Calculated properties

WSnCo₂O₇ in Cm, monoclinic / PBE / maximum spin magnetic moment on a single atom 2.542 μ_B
hexagonal Y₂O₃ in P3̄m1, trigonal, +3% biaxial strain in the (11-20) plane / PBE0@PBE / computed smallest direct gap 6.702 eV [measured: unstrained Y2O3 (cubic, Ia-3): band gap 5.6 eV]
zinc blende Si₀.₅Ge₀.₅, at 4 GPa / GFN1-xTB (tight binding) (remark: without LO-TO splitting) / highest phonon wavenumber at q = 0 (without LO–TO splitting) 362 cm-1 [measured: Si0.5Ge0.5 (diamond-type random alloy, Fd-3m): highest zone-centre phonon 490 cm⁻¹ (film, 300 K, Raman scattering)]
FeCoB in Ima2, orthorhombic, +1.6% biaxial strain in the (001) plane / PBE / magnetization M 1.0 Bohr magnetons per atom